Crystal  Symmetry  Case  Method  Remark  Result  experiment
V4AlTe8  #216  in the Nb4AlTe8 lattice  DFT-PBE  -  mean nearest-neighbour distance 2.678 angstrom; average distance from the V site to its 9 nearest neighbors 3.001 angstrom  -
Ti2PBr  P-6m2  +2% biaxial strain in the (0001) plane, other dimensions held  AM05  -  N(E) within ~0.2 eV of EF 0.793 states/eV per atom; average electron speed at the Fermi level 1.952 10⁵ m/s  -
K5PH2  #123  -  PBE+D3(BJ)  -  V/N 30 Å³/atom  -
ScPb2PS6  #225  -  DFT-PBEsol  -  N(E) within ~0.2 eV of EF 0.456 states/eV per atom  -
Ta2Si3C5  #156  uniaxial strain ∥ [0001]: +0.75%  DFT-PBE  -  mean ε_trans -0.177 %  -
ordered Hf0.25Zr0.75O2  #25  biaxially strained by +1% in the (100) plane  PET-OMat-S (machine-learned potential)  -  E(ε) − E(0) 1.808 meV/atom; mean in-plane stress (negative in compression) 2.453 GPa  -
Ag3Cu3Sn2  Pm  -  DFT-PBEsol  -  N(E) within ~0.2 eV of EF 0.253 states/eV per atom  -
ZrSnSe4  C2/m  +2% uniaxial strain along [001], other dimensions held  r2SCAN+D3(BJ)  -  N(E) within ~0.2 eV of EF 0.169 states/eV per atom; E(ε) − E(0) 2.849 meV/atom; uniaxial stress σ (positive in tension) 1.772 GPa  -
Hf2ZrTi2S10  -  sheet, +1% uniaxial strain in its plane, at right angles to a shortest lattice vector  DFT-HSE06  -  conduction band minimum below the vacuum level 5.2 eV  -
gallium antimonide  -  -  PET-OMAD-S (machine-learned potential)  without LO-TO splitting  highest Γ-point phonon frequency 215 1/cm  highest zone-centre phonon = 226 cm⁻¹ (by Raman scattering, on a bulk sample)
chalcopyrite lithium gallium telluride  -  -  GLLB-SC  -  conduction-band effective mass 0.54 m0  -
pre-perovskite PbTiO3  I4/m  +2% uniaxial strain along [110]  optB88-vdW  -  V/N 15 Å³/atom  unstrained PbTiO3 (I4/m): volume = 14.65 Å³/atom (293 K, diffraction)
CdCl2-type nickel dichloride  #166  ε_biax = -4.5% in the (0001) plane, all other strains zero  LDA+U  -  maximum local spin moment 1.651 Bohr magnetons  unstrained NiCl2 (CdCl2 type, R-3m): ordered moment = 2.11 μB (for Ni)
TaNb2TiCo8  P3m1  -  SevenNet-0 (machine-learned potential)  -  modulus of rigidity (Hill average) 48.13 GPa; modulus of elasticity (Hill average) 134.2 GPa; elastic modulus C11 295.1 GPa; elastic modulus C12 179.9 GPa; elastic modulus C13 166.5 GPa; elastic modulus C33 294.9 GPa  -
HgPtO2  #166  -  DFT-PBEsol  -  N(E) within ~0.2 eV of EF 0.858 states/eV per atom; average electron speed at the Fermi level 3.599 10⁵ m/s  -
LaNiSi2  Cmcm  -  DFT-PBE  -  V/N 18 Å³/atom  -
Cu2InAlO4  #12  -  DFT-PBEsol  -  ΔEf -1.6 eV atom⁻¹  -
CuPt-ordered Ga2PAs  R3m  -  DFT-PBE  -  conduction-band effective mass 0.09 m0  -
W2MoReS8  P-6m2  +1.5% shear strain between [1-100] and [11-20]  rev-vdW-DF2  -  N(E) within ~0.4 eV of EF 0.301 states/eV per atom; E(ε) − E(0) 0.919 meV/atom; shear stress τ 1.091 GPa  -
CuPt-ordered copper gallium disulfide  -  -  PET-OMat-S (machine-learned potential)  -  total energy with respect to the I-42d structure 173.2 meV/atom  -
CdZn5S6  P3m1  at 1 GPa  GLLB-SC  -  hole effective mass (harmonic mean over directions) 0.654 m0  -
AgAlSb4O12  #10  shear strain of +2.25% between the [100] and [010] directions  PET-OMat-S (machine-learned potential)  -  E(ε) − E(0) 0.715 meV/atom; shear stress τ 0.835 GPa  -
LaB5P  P4mm  -  DFT-PBE  -  ΔEf -0.2 eV atom⁻¹  -
rock-salt hafnium mononitride  #225  P = 6 GPa  AM05  -  N(E) within ~0.2 eV of EF 0.292 states/eV per atom; average electron speed at the Fermi level 11.28 10⁵ m/s; orientationally averaged unscreened plasma frequency 9.485 eV; ρ0λ averaged over transport directions 6.404 10⁻¹⁶ Ω m²  HfN (Fm-3m): plasma energy = 7.3 eV (film, 295 K, Drude-Lorentz fit to published optical spectra)
MnCoPt3Pd3  P-4m2  -3.6% uniaxial strain along [001]  RPBE  -  magnetic moment 1.0 μ_B/atom  -
rock-salt barium telluride  -  uniaxial strain ∥ [001]: +1.2%  PET-OMat-S (machine-learned potential)  -  V/N 45 Å³/atom  unstrained BaTe (Fm-3m): volume = 42.62 Å³/atom (diffraction)
AgGaSSe  #6  -  DFT (LDA)  -  ΔEf -0.3 eV atom⁻¹  -
WTaAl6  #12  -  SCAN  -  N(E) within ~0.2 eV of EF 0.384 states/eV per atom  -
Hf2SnSiO8  #119  -  DFT-PBE  -  hole effective mass (harmonic mean over directions) 3.711 m0  -
Au2In2Bi  P3m1  -  PET-OMat-S (machine-learned potential)  -  ΔEf -0.1 eV atom⁻¹  -
Ta2S5  #59  -  DFT-PBEsol  -  lowest q = 0 optical phonon frequency ν_opt (minus sign if imaginary) 25.65 1/cm  -
cubic perovskite BaNbO3  Pm-3m  -2% biaxial strain in the (001) plane  DFT-PBEsol  -  theoretical density 7.002 g/cm3; mean nearest-neighbour distance 2.178 angstrom; shortest Nb–X distance (X in the first shell) 1.999 angstrom; maximum first-shell bond length around niobium 2.065 angstrom; εzz (z normal to the (001) plane) 1.237 %  -